When monoclinic Ba1 La1 Sr1 Te4 Zn1 in P2/m, #10 is calculated with HSE06 hybrid DFT, the bulk modulus is 29 GPa.
We ran r²SCAN+rVV10 on Ti4CuNi in P4/mmm (at 2 GPa) and found that its density of states within about 0.2 eV of the Fermi level is 0.609 states/eV per atom.
We ran GGA-PBEsol on L12 YPd3 and found that its bulk modulus is 147 GPa.
We ran GGA-PBEsol on Ru7Co in R-3m and found that its calculated band gap is 0.0 eV.
When tetragonal Ir-Cu compound IrCu8 in I4/mmm, #139 is calculated with r2SCAN meta-GGA, the density of states within about 0.2 eV of the Fermi level is 0.423 states/eV per atom.
When tetragonal Hf-Nb-Ga compound Hf2NbGa2 in P4/mbm, #127 is calculated with r2SCAN meta-GGA, the volume is 18 Å³ per atom.
We ran r2SCAN meta-GGA on trigonal Pb1 Se1 Te2 Zn2 in P3m1, #156 and found that its volume is 31 Å³ per atom.
When Fe10Si in C2/m (spins alternating (010) planes) is calculated with GGA-PBEsol (remark: doubtful: the cells may differ in a second way, such as a distortion that only some of them made, so their differences needn't come from the stated change), the density of states within about 0.4 eV of the Fermi level is 1.338 states/eV per atom, the largest spin moment on one atom is 1.488 μB and the energy relative to the ferromagnetic start is 56.03 meV per Fe atom.
We ran GGA-PBEsol on 9R-barium metasilicate (+1.5% (0001) biaxial strain) and found that its electron effective mass is 0.40 electron masses.
When P2Se3S in Cm is calculated with rVV10, the volume is 24 Å³ per atom.
When CrBi3Se6S2 in C2/m (on the lattice of CrSb3Se6S2) is calculated with PBEsol+DMFT, the largest lasting moment of a d shell in the paramagnet is 2.690 μB and the largest instantaneous moment of a d shell is 3.064 μB.
We ran SevenNet-0+D3(BJ) (machine-learned potential) on monoclinic Ga4Al3As7 (gallium aluminum arsenide) in C2, #5 (62% unlike-species pairs, C2 ordering) and found that its volume is 23 Å³ per atom.
When CoPt2Ni9 in P-3m1 is calculated with SOGGA11, the density of states within about 0.4 eV of the Fermi level is 1.528 states/eV per atom, the spin polarisation near the Fermi level is -53.37 % and the largest spin moment on one atom is 1.788 μB.
When tetragonal Co-Pt-Au-Cu compound Co2Pt4AuCu in P4mm, #99 is calculated with r2SCAN meta-GGA, the formation energy is -0.1 eV per atom.
We ran HSE06 hybrid DFT on tetragonal Ag1 B1 Cd1 Hg1 Se4 in I-4, #82 (+2% strain applied along the [100] axis) and found that its calculated smallest direct gap is 0.872 eV, its energy relative to the unstrained cell is 1.254 meV/atom and its uniaxial stress, positive in tension is 0.872 GPa.
We ran HSE06 hybrid DFT on orthorhombic bismuth niobate in Cmc21, #36 (-2% strain applied along the [100] axis) and found that its volume is 14 Å³ per atom. Measurements on unstrained BiNbO4 (P-1) find a volume of 13.55 Å³/atom (diffraction).
When rhombohedral Co3GaVSe8 (cobalt gallium vanadium selenide) in R3m, #160 is calculated with GGA-PBEsol, the density of states within about 0.4 eV of the Fermi level is 0.418 states/eV per atom.
We ran r2SCAN meta-GGA on monoclinic ordered In0.5Al1.5S0.5Te2.5 in Cm, #8 (pressure: 4.5 GPa) (remark: doubtful) and found that its electron effective mass is 0.25 electron masses.
When triclinic C16H4Cl4N4 in P-1, #2 (+0.5% (001) biaxial strain) is calculated with rVV10, the energy relative to the unstrained cell is 0.034 meV/atom and the mean in-plane stress, positive in tension is 0.091 GPa.
We ran r2SCAN meta-GGA on hexagonal Ni-Au-Co-In compound NiAuCo3In in P-6m2, #187 and found that its magnetic moment is 1.0 μB per atom.
When InSnCrCl6 in P3 (+4.5% shear strain between [1-100] and [11-20]) is calculated with r²SCAN+rVV10, the magnetic moment is 0.3 μB per atom.
We ran r2SCAN meta-GGA on monoclinic ordered Na0.5Li0.5VSe1.5S0.5 in C2/m, #12 (+3% (001) biaxial strain) and found that its volume is 18 Å³ per atom.
When tetragonal tungsten digermanide in I4/mmm, #139 is calculated with HSE06 hybrid DFT, the density of states within about 0.2 eV of the Fermi level is 0.108 states/eV per atom.
When TiCr3C2N2 in C2/m is calculated with PET-OMat-S (machine-learned potential) (remark: without LO-TO splitting), the highest zone-center phonon is 695 cm⁻¹.
When tetragonal Al1 Fe2 Rh2 Si1 Ti2 in P-4m2, #115 (at the lattice parameters of Ti2Fe2Rh2GaAl) is calculated with GGA-PBEsol, the density of states within about 0.2 eV of the Fermi level is 0.555 states/eV per atom, the spin polarisation near the Fermi level is 66.19 %, the shear modulus (Hill average) is 69.39 GPa, the Young's modulus (Hill average) is 187.4 GPa, the elastic constant C11 is 325.9 GPa and the elastic constant C12 is 113.0 GPa.
We ran optB88-vdW on Ag2MgSiO4 in I-4 (at 8 GPa) (remark: doubtful) and found that its hole mass (harmonic mean over directions) is 2.452 m_e.
We ran rev-vdW-DF2 on tetragonal F1 N1 S1 in P-421c, #114 (pressure: 2 GPa) and found that its onset of strong absorption (10 per μm) is 4.016 eV, its reflectance at 589 nm is 13.35 %, its refractive index at 589 nm is 2.151, its extinction coefficient at 589 nm is 0.000, its refractive index at 193 nm is 1.911 and its extinction coefficient at 193 nm is 0.569.
We ran r²SCAN+rVV10 on V4Mn5O12 in C2/c and found that its density of states within about 0.4 eV of the Fermi level is 0.365 states/eV per atom, its spin polarisation near the Fermi level is 99.73 % and its largest spin moment on one atom is 4.124 μB.
When C14H10 in P21 (at 6 GPa) is calculated with HSEsol, the calculated smallest direct gap is 3.041 eV.
We ran GGA-PBEsol on spinel CuRh2Se4 (-0.75% (100) biaxial strain) and found that its volume is 19 Å³ per atom.
When monoclinic Ba2 O2 Se2 Sn1 in P21/m, #11 is calculated with HSE06 hybrid DFT, the calculated smallest direct gap is 2.647 eV and the median energy of the optical transitions is 6.917 eV.
We ran MS-B86bl on monoclinic S4 Si1 Sr2 in P21/m, #11 (remark: doubtful) and found that its hole mass (harmonic mean over directions) is 1.139 m_e.